First-principles data

MgScIrNi (F-43m) by mBEEF => D(E) averaged from about 0.2 eV below to about 0.2 eV above E_F 0.380 states/eV per atom, Fermi velocity averaged over the Fermi surface 4.252 10⁵ m/s
MgNa2SnS4 (I-4) by HSE06 (remark: doubtful: two programs disagree under PBEsol) => c lattice constant 10.17 Å
CaAl2C2 (P-3m1) by LDA => enthalpy of formation -0.29 eV per atom
Ta4W3Al (Pmmm) by EAM (force field) => VRH shear modulus G 76.48 GPa, VRH-averaged elastic modulus E 202.6 GPa, VRH Poisson's ratio 0.325, longitudinal sound speed in the polycrystalline material 4.327 km s⁻¹, transverse wave speed c_T in a polycrystalline solid 2.205 km s⁻¹, Debye temperature (elastic) 285.1 K
B8 barium monoxide by PBEsol (remark: doubtful: two programs disagree under PBEsol) => mean κ_lat (T = 300 K) 4.234 W m⁻¹ K⁻¹, c-axis component of the lattice thermal conductivity tensor at 300 K 4.832 W m⁻¹ K⁻¹, mean phonon thermal conductivity κ_ph at 300 K, excluding phonon-isotope scattering 4.244 W m⁻¹ K⁻¹; vs measured: BaO (Fm-3m): thermal conductivity 3 W/(m K) (ceramic, 298 K), thermal conductivity 2.3 W/(m K) (300 K)
MgIn2TiO6 (R3) by MACE-MPA-0 (machine-learned potential) => elastic stiffness constant C44 62.19 GPa, VRH Poisson's ratio 0.302, longitudinal sound speed in the polycrystalline material 6.471 km s⁻¹, transverse wave speed c_T in a polycrystalline solid 3.446 km s⁻¹, Debye temperature (elastic) 503.8 K
BeZn2S2Se (I-4m2) by DD-r²SCANH => theoretical E_g 4.01 eV
RbMgBi (P4/nmm), under biaxial strain of -2.25% in the (110) plane by HSE06 => theoretical E_g 0.97 eV